DFT results

We ran HSE06 on BaPbHgF6 in Imm2 and found that its computed smallest direct gap is 4.83 eV. We ran r2SCAN on MnFeCo2 in P4/mmm and found that its D_calc is 8.22 g/cm³, its crystal binding energy relative to isolated atoms is 4.54 eV atom⁻¹ and its total density of states (TDOS) at E_F is 0.47 per eV per atom. When CaPt2Cd in I4/mmm is calculated with r2SCAN, the shear elastic modulus is 45 GPa and the Young's modulus is 118 GPa. As measured, Li3BN2 (P42/mnm) has a volume of 9.45 Å³/atom (diffraction) and a formation enthalpy of -0.9233 eV/atom (high-temperature oxide melt drop solution calorimetry). When Li3BN2 in P21/c (compare: elements) is calculated with LDA, the V_LDA is 8.75 Å³/atom and the energy of formation ΔE_f (DFT-LDA) is -1.025 eV atom⁻¹. We ran r2SCAN on Cs2LiAsO4 in I-4 and found that its formation enthalpy is -1.91 eV atom⁻¹. When HfOsGe in Pnma is calculated with PBE, the D_calc is 14.53 g/cm³, the decomposition energy (negative if stable) is 42 meV/atom, the crystal binding energy relative to isolated atoms is 6.73 eV atom⁻¹ and the total density of states (TDOS) at E_F is 0.07 per eV per atom. When TlTaTe3 in P63/mmc is calculated with r2SCAN, the D_calc is 7.73 g/cm³, the decomposition energy (negative if stable) is 56 meV/atom, the crystal binding energy relative to isolated atoms is 3.70 eV atom⁻¹ and the total density of states (TDOS) at E_F is 0.37 per eV per atom. We ran r2SCAN on KAl(BO3)F in P321 and found that its net magnetization is 0.00 μ_B/atom. When Sr2NbMoO6 in P21/c is calculated with r2SCAN+U, the D_calc is 5.83 g/cm³ and the decomposition energy (negative if stable) is -55 meV/atom. When CsCoFeO4 in I-4 is calculated with r2SCAN, the largest site-resolved magnetic moment is 3.23 μB and the E(lowest non-FM order) − E(FM) is -684 meV per magnetic atom. We ran r2SCAN+U on RbFePdF6 in Pmmm and found that its net magnetization is 0.00 μ_B/atom. We ran G0W0 from r2SCAN on Rb3CuO2 in P42/mnm (start: r²SCAN) and found that its smallest direct quasiparticle gap from G0W0 on top of r2SCAN is 3.32 eV and its r2SCAN-based G0W0 direct–fundamental gap difference is 0.00 eV. When Sr2Ir3Pt3B4 in P6/mmm is calculated with r2SCAN, the bulk elastic modulus is 209 GPa. When FeInF6 in R-3 is calculated with r2SCAN+U, the volumetric swelling on lithium uptake is 4.9 %, the V_avg for Li intercalation is 3.25 V, the mean binding energy of lithium atoms occupying interstitial voids is 3.25 eV atom⁻¹, the moles of Li atoms taken up per mole of host formula units is 1 and the ΔE vs. competing phases (Li-filled host) is 40 meV/atom. We ran r2SCAN+rVV10 on Rb3(OH)3·2H2O in Pm and found that its D_calc is 3.16 g/cm³ and its crystal binding energy relative to isolated atoms is 3.55 eV atom⁻¹. When CsTlSnTe3 in Cmcm is calculated with r2SCAN+rVV10, the D_calc is 5.72 g/cm³, the decomposition energy (negative if stable) is 56 meV/atom, the crystal binding energy relative to isolated atoms is 2.90 eV atom⁻¹ and the total density of states (TDOS) at E_F is 0.26 per eV per atom.